{"compound": "tetragonal zirconium titanium oxide ZrTi₃O₈", "space_group": "P4̄m2, #115", "method": "PW91", "theoretical E_gap [eV]": 2.11}
{"compound": "trigonal GeSi₃O₈", "space_group": "P312, #149", "system": "P312 order with 50% unlike pairs", "method": "SevenNet-0+D3(BJ) (machine-learned potential)", "average volume per atom [Å3/atom]": 16.1}
{"compound": "tetragonal GeSi₅", "space_group": "I4̄m2, #119", "system": "at 1 GPa", "method": "PET-OMAD-S (machine-learned potential)", "average volume per atom [Å3/atom]": 20.2}
{"compound": "monoclinic In₂GeSiO₇", "space_group": "Cm, #8", "system": "+1.5% shear strain between [100] and [010]", "method": "SevenNet-l3i5 (machine-learned potential)", "E_strained − E_unstrained [meV atom⁻¹]": 0.408, "shearing stress (τ) [GPa]": 0.675}
{"compound": "orthorhombic scandium silver cobalt fluoride ScAg₂CoF₇", "space_group": "Imma, #74", "method": "r²SCAN", "total magnetic moment per atom [μB/atom]": 0.00}
{"compound": "LaWAs3", "space_group": "R-3c", "method": "PBE", "remark": "doubtful", "average DOS within approximately ±0.2 eV of the Fermi level [states/eV per atom]": 0.445}
{"compound": "Pt2PdNiSi4", "space_group": "Pm", "method": "MACE-MPA-0 (machine-learned potential)", "minimum optical phonon frequency ω_min at the Γ point (imaginary modes negative) [1/cm]": 62.57}
{"compound": "BiSe3", "space_group": "R3m", "method": "PBE+D3(BJ)", "average DOS within approximately ±0.2 eV of the Fermi level [states/eV per atom]": 0.704, "average Fermi velocity [10⁵ m/s]": 6.169}
{"compound": "Mg3ZnO4", "space_group": "Cmmm", "system": "-1% biaxial strain in the (001) plane", "method": "HSE06@PBE", "theoretical lowest direct bandgap [eV]": 5.472}
{"compound": "tetragonal PbTiO₂Te", "space_group": "P4/mmm, #123", "method": "PET-MAD-S 1.6 (machine-learned potential)", "average volume per atom [Å3/atom]": 18.5}
{"compound": "tetragonal Al-W-Co compound AlWCo₆", "space_group": "P4/mmm, #123", "method": "LDA", "average volume per atom [Å3/atom]": 10.6}
{"compound": "Ti2RuCu", "space_group": "P4mm", "method": "PET-OMat-S (machine-learned potential)", "average volume per atom [Å3/atom]": 14.6}
{"compound": "rhombohedral sodium chromium aluminum oxide NaCr₃Al₄O₁₂", "space_group": "R3̄, #148", "method": "PBE+U", "unit-cell parameter a [Å]": 10.37, "unit-cell parameter c [Å]": 6.071}
{"compound": "orthorhombic W-Ni-Pt compound W₂NiPt", "space_group": "Pmm2, #25", "method": "PBEsol", "average volume per atom [Å3/atom]": 14.1}
{"compound": "cubic magnesium zinc oxide MgZn₃O₄", "space_group": "P4̄3m, #215", "expt.": "MgZn3O4 (alloy, P63mc): band gap 3.83 eV (film, optical absorption)", "method": "PBEsol", "theoretical lowest direct bandgap [eV]": 1.177}
{"compound": "tetragonal Cu₂PbGeS₄", "space_group": "I4̄, #82", "system": "+2.4% biaxial strain in the (001) plane, other dimensions held", "method": "PET-MAD-S 1.6 (machine-learned potential)", "minimum optical phonon frequency ω_min at the Γ point (imaginary modes negative) [1/cm]": 42.83}
{"compound": "hexagonal indium gallium sulfide InGaS₂", "space_group": "P6̄m2, #187", "method": "PBE+D3(BJ)", "remark": "doubtful", "ε(0)": 9.4}
{"compound": "hexagonal manganese(II) telluride", "space_group": "P6₃/mmc, #194", "system": "+3.6% biaxial strain in the (0001) plane", "expt.": "unstrained MnTe (Fm-3m): volume 26.73 Å³/atom (diffraction)", "method": "SevenNet-0 (machine-learned potential)", "average volume per atom [Å3/atom]": 24.8}
{"compound": "monoclinic Mg₂ZrGeN₄", "space_group": "Cm, #8", "method": "MACE-MPA-0 (machine-learned potential)", "average volume per atom [Å3/atom]": 15.6}
{"compound": "rhombohedral SnSi₄C₅", "space_group": "R3m, #160", "method": "PBE", "average volume per atom [Å3/atom]": 11.6}
{"compound": "hexagonal copper manganese aluminum oxide Cu₂MnAlO₅", "space_group": "P6₃/mmc, #194", "method": "PBE+U", "average volume per atom [Å3/atom]": 10.8}
{"compound": "GaAl3O6", "space_group": "R-3", "system": "R-3 order with 12% unlike pairs", "method": "PBE", "heat of formation [eV per atom]": -2.71}
{"compound": "tetragonal lanthanum scandium aluminum oxide La₂ScAlO₆", "space_group": "P4/mmm, #123", "system": "at 1.5 GPa", "method": "rSCAN", "theoretical lowest direct bandgap [eV]": 3.413}
{"compound": "NiSe2", "space_group": "Pa-3", "system": "+1.5% biaxial strain in the (111) plane", "expt.": "unstrained NiSe2 (Pa-3): volume 17.65 Å³/atom (diffraction)", "method": "PET-OMat-S (machine-learned potential)", "average volume per atom [Å3/atom]": 17.8}
{"compound": "D03 Fe3Ga", "space_group": "Fm-3m", "method": "WC", "remark": "doubtful: it includes the strain energy of another functional's geometry", "heat of formation [eV per atom]": -0.10}
{"compound": "hexagonal lithium cobalt antimonide Li₆CoSb₂", "space_group": "P6̄2m, #189", "method": "PBEsol", "remark": "doubtful", "average DOS within approximately ±0.2 eV of the Fermi level [states/eV per atom]": 0.610}
{"compound": "trigonal Si₂GeSn", "space_group": "P3m1, #156", "method": "r²SCAN", "average DOS within approximately ±0.2 eV of the Fermi level [states/eV per atom]": 0.195}
{"compound": "stishovite (silicon dioxide)", "system": "+1.5% shear strain between [110] and [001]", "method": "PBEsol", "E_strained − E_unstrained [meV atom⁻¹]": 1.326, "shearing stress (τ) [GPa]": 3.622}
{"compound": "tetragonal TiHfCN", "space_group": "P4/mmm, #123", "system": "+1% biaxial strain in the (001) plane", "method": "AM05", "theoretical E_gap [eV]": 0.00}
{"compound": "sellaite (magnesium fluoride)", "expt.": "highest zone-centre phonon 515 cm⁻¹ (polarized Raman scattering at room temperature)", "method": "SevenNet-0 (machine-learned potential)", "remark": "without LO-TO splitting", "top zone-centre optical mode [1/cm]": 467}
{"compound": "tetragonal cadmium mercury iodide CdHgI₄", "space_group": "P4̄m2, #115", "method": "PBE+D3", "theoretical lowest direct bandgap [eV]": 1.507}
{"compound": "HfRu2NiSi4", "space_group": "Pm", "method": "r²SCAN", "average DOS within approximately ±0.2 eV of the Fermi level [states/eV per atom]": 0.295}